Mg4MnCd3S4Te4 (space group Cm), +4.5% uniaxial strain along [010]; r2SCAN meta-GGA; calculated band gap: 1.77 eV
Ag2GeS3 (space group Cm); SOGGA (remark: doubtful: it includes the strain energy of another functional's geometry); total-energy difference E − E(ordered Imm2): 104.7 meV/atom
carbon dioxide (CO2) (space group Pbcn); r2SCAN+D3(BJ); atomic volume: 14.3 Å³ per atom; vs lab value: CO2 (Pa-3): volume 14.82 Å³/atom (150 K, diffraction)
InCuFe2S4 (space group I-42m), -0.75% biaxial strain in the (001) plane; SevenNet-0 (machine-learned potential); atomic volume: 20.3 Å³ per atom
Ag6ZnGa (space group P4/mmm); DFT (PBEsol); bulk modulus B: 114 GPa
CoPd4Zn (space group P4/mmm), at 12 GPa; DFT (PBEsol); cell parameter a: 2.704 Å; c lattice constant: 10.61 Å; ρ: 11.77 g/cc; nearest-neighbor distance averaged over all atoms: 2.543 Å; distance from cobalt to the closest atom in its first coordination shell: 2.531 Å; distance from cobalt to the furthest atom in its first coordination sphere: 2.704 Å
Al4NPAs2 (space group P-4m2); DFT (PBEsol); bulk modulus B: 93 GPa
1T-hafnium(IV) selenide (space group P-3m1), +2.25% shear strain between [11-20] and [1-100]; HSE06+D3; calculated min. direct gap: 2.059 eV; ΔE vs. the undeformed cell: 1.625 meV/atom; shear stress component: 1.104 GPa; vs lab value: unstrained HfSe2 (1T, P-3m1): smallest direct gap 2.02 eV (reflectivity)
Ba3Cd4Ge2 (space group C2/m); r2SCAN meta-GGA; heat of formation: -0.49 eV atom⁻¹
TlVBr6 (space group F-43m); evGW@r2SCAN; calculated min. direct gap: 2.808 eV; median energy of optical excitations: 5.648 eV
SnC14Si (space group R3m); SOGGA11 (remark: doubtful: it includes the strain energy of another functional's geometry); heat of formation: 0.63 eV atom⁻¹
Ca2CoZnO6 (space group C2/m), on the lattice of Ca2IrZnO6; DFT (PBEsol); D(E) averaged from about 0.2 eV below to about 0.2 eV above E_F: 0.652 states/eV per atom; spin polarisation near the Fermi level: -95.60 %; maximum local spin moment: 1.468 μ_B